Calculated properties

[WC] ordered HfGe0.5Sn0.5 (P3m1), keeping the Pb2GeSn lattice: density of states within about 0.2 eV of the Fermi level = 1.602 states/eV per atom, mean Fermi velocity = 2.291 10⁵ m/s
[LDA] ordered NiGa0.5Al0.5 (P4/mmm), ε_biax = +2% in the (110) plane, all other strains zero: density of states within about 0.2 eV of the Fermi level = 0.417 states/eV per atom, mean Fermi velocity = 6.929 10⁵ m/s, energy relative to the unstrained cell = 11.52 meV/atom, mean in-plane stress, positive in tension = 7.508 GPa
[PBEsol] Ga3NPSb (P3m1) (remark: doubtful): density of states within about 0.2 eV of the Fermi level = 0.189 states/eV per atom
[vdW-DF-cx] MgPbSe2 (P4mm), P = 2 GPa (remark: doubtful): density of states within about 0.2 eV of the Fermi level = 0.034 states/eV per atom
[PBEsol] N2WZr (P-6m2), +3% uniaxial deformation along [0001]: density of states within about 0.2 eV of the Fermi level = 0.151 states/eV per atom, mean Fermi velocity = 3.132 10⁵ m/s, energy relative to the unstrained cell = 12.28 meV/atom, uniaxial stress, positive in tension = 12.27 GPa
[PBEsol] AgAuSn2 (P-3m1): density of states within about 0.2 eV of the Fermi level = 0.387 states/eV per atom, mean Fermi velocity = 9.993 10⁵ m/s
[PBEsol] LaTiO3 (lanthanum titanium trioxide) (P3m1): density of states within about 0.2 eV of the Fermi level = 0.514 states/eV per atom, spin polarisation near the Fermi level = 92.12 %, largest spin moment on one atom = 0.763 μB [experiment: LaTiO3 (orthorhombic perovskite, GdFeO3-type, Pnma): ordered moment 0.57 μB (for Ti, neutron powder diffraction)]
[TPSS] Al3Mo2 (Fmmm): density of states within about 0.2 eV of the Fermi level = 0.426 states/eV per atom
[PBEsol] Cu2Sb2Zr (P-3m1): density of states within about 0.2 eV of the Fermi level = 0.377 states/eV per atom
[revPBE] WC-type tantalum(IV) carbide: density of states within about 0.2 eV of the Fermi level = 0.850 states/eV per atom, mean Fermi velocity = 3.595 10⁵ m/s, shear modulus (Hill average) = 135.9 GPa, Young's modulus (Hill average) = 352.4 GPa, energy relative to the rocksalt structure = 418.1 meV/atom [experiment: TaC (B1, Fm-3m): shear modulus 220 GPa (300 K); TaC (Fm-3m): Young's modulus 537 GPa (room-temperature experiment of Brown et al. 1966)]
[PBEsol] CrMoN2 (R-3m), on the lattice of TiMoN2: density of states within about 0.2 eV of the Fermi level = 0.578 states/eV per atom, spin polarisation near the Fermi level = 37.74 %, largest spin moment on one atom = 2.847 μB
[PBEsol] ordered Hf0.5Ti0.5Si (Cmmm), P = 20 GPa: density of states within about 0.2 eV of the Fermi level = 0.435 states/eV per atom
[rev-vdW-DF2] AgZr2 (I4/mmm), P = 1.5 GPa: density of states within about 0.2 eV of the Fermi level = 0.687 states/eV per atom, mean Fermi velocity = 4.144 10⁵ m/s
[PBEsol] AgIn2Sn2 (I4mm): density of states within about 0.2 eV of the Fermi level = 0.453 states/eV per atom
[PBE] Ag5NiSn2 (Pmm2): density of states within about 0.2 eV of the Fermi level = 0.362 states/eV per atom
[PBE] AlLiP2Pb (Pmmm), keeping the LiPbAlAs2 lattice: density of states within about 0.2 eV of the Fermi level = 0.528 states/eV per atom